Computed values

CuSc$_6$Hf$_2$N$_9$ (R$\bar{3}$m) / r²SCAN / mean atomic volume: 11.9 A^3/atom
TbNi4B (P6/mmm) / r²SCAN / modulus of rigidity (G): 84 GPa / Young modulus: 218 GPa
NbO(AsO$_4$) (P4/n) / HSE06 / theoretical direct band gap: 4.97 eV / theoretical electronic band gap E$_g$ with SOC included: 4.74 eV
K$_3$Rh$_9$In$_3$Sn$_8$ (R$\bar{3}$m), spin polarisation off / r2SCAN+rVV10 / mass per unit volume: 7.24 g/cm3 / cohesive energy per atom: 4.36 eV/atom / density of states at the Fermi energy: 0.696 per eV per atom
PbHf3Si4O16 (P-4m2) / HSE06 / theoretical bandgap energy: 3.53 eV
Ca3CdO4 (I4/mmm) / HSE06 / theoretical direct band gap: 4.15 eV / theoretical electronic band gap E$_g$ with SOC included: 3.28 eV
HfSn$_2$O$_4$ (P4$_2$/mbc) / r2SCAN+rVV10 / mass per unit volume: 6.73 g/cm3 / formation energy ΔE$_{cp}$ relative to the most competing phases: 98 meV/atom / cohesive energy per atom: 5.97 eV/atom
Heusler Co2FeGe (Fm-3m), (110) surface / RPBE / H adsorption energy (RPBE): -0.56 eV / ΔE_OH* (RPBE): -0.14 eV / RPBE ΔΔE_ads (H − OH): -0.42 eV
Rb$_2$VSe$_3$ (C2/m), (11$\bar{1}$) slab, slab: large / the study of adsorption in HSE06+D4 (starting from r2SCAN's structures) / ΔE$_{ads}$ of H (HSE06-D4): 0.03 eV
TaIr (P4/mmm), (101) slab / r²SCAN / workfunction: 4.40 eV
Nd$_8$TaO$_4$(AsO$_4$)$_7$ (P1) / r²SCAN / E$_{form}$: -2.66 eV/atom
Mg$_4$CdS$_5$ (I$\bar{4}$) / r2SCAN+rVV10 / net spin moment: 0.00 μB/atom
YHf$_2$N$_2$ (R$\bar{3}$m) / r²SCAN / modulus of rigidity (G): 127 GPa / Young modulus: 309 GPa
NaScSe2 (R-3m) / HSE06 / theoretical direct band gap: 3.05 eV / theoretical electronic band gap E$_g$ with SOC included: 2.05 eV
BeScAlO$_4$ (Pnma), ion: Cu, by: interstitial, directions: 1 / PBEsol (on a learned potential's structures, which DFT didn't relax again where its forces were small, with any size correction from that potential's own relaxations) / copper interstitial migration energy along the most favorable pathway: 0.99 eV
MgNi$_3$Cu$_2$ (R3m), (0001) slab / r²SCAN / specific surface energy: 1.67 J/m^2
K$_6$O(SO$_4$)$_2$ (Fm$\bar{3}$m), (111) slab / r²SCAN / specific surface energy: 0.21 J/m^2
Y$_4$Rh$_3$Pt$_9$ (I4/mmm), B$_\text{i}$ / r²SCAN / single-atom boron binding energy in the host: 2.13 eV / V(host + one B atom) − V(host): 7.6 Å³ / M$_{tot}$(host cell + one B atom) − M$_{tot}$(host cell): 0.00 μB
PtGeSb (P2$_1$3) / r²SCAN / E$_{form}$: -0.35 eV/atom
Mg$_3$Ge$_3$V$_2$O$_{12}$ (R3) / r2SCAN+U / maximum local moment m$_{max}$: 1.72 μB / saturation magnetic polarisation J$_s$: 0.00 T / ferromagnetic stabilization energy relative to the lowest competing magnetic order: -2 meV per magnetic atom
MgIrO4 (P21/c) / r²SCAN / theoretical bandgap energy: 0.00 eV
Ga$_2$GeO$_5$ (Pnnm) / HSE06 / smallest HSE06 direct gap between the first and second conduction bands near the band edge (up to 5 eV): 2.75 eV
InCrO3 (R-3) / HSE06 / theoretical bandgap energy: 3.76 eV
C54 titanium digermanide (Fddd), (100) slab / r²SCAN / specific surface energy: 1.31 J/m^2
HfZrO$_2$Se$_2$ (P2$_1$) / r²SCAN / E$_{form}$: -2.62 eV/atom
OsPt$_3$Si$_2$ (P$\bar{4}$m2), (100) slab / r²SCAN / specific surface energy: 2.03 J/m^2
NaLi$_3$Ca$_2$Zr$_2$F$_{16}$ (P$\bar{4}$) / a hybrid's calculation of manganese's light (HSE06 ΔSCF on r2SCAN+U's structure, scaled to measurement) / E$_{em}$(Mn²⁺): 2.46 eV
NaLi$_5$MgTe$_4$ (R3m), (11$\bar{2}$0) slab / HSE06, as a correction to r2SCAN+rVV10 / HSE06 ionisation potential (IP): 4.76 eV / HSE06 electron affinity: 2.75 eV
CsHg$_4$ (I4/mmm), (103) slab / RPBE (remark: relaxed again to an a axis 20% longer than its try's) / H adsorption energy (RPBE): 0.62 eV
Ti$_4$Ge$_3$ (I$\bar{4}$3d), (100) slab / r²SCAN / specific surface energy: 1.86 J/m^2
BeMo$_2$O$_4$ (Pnma), (011) slab / r2SCAN+U / ionisation energy: 4.84 eV
SbAsSeS$_2$ (P2$_1$/c) / DD-r2SCANH with spin-orbit coupling / theoretical bandgap energy: 2.45 eV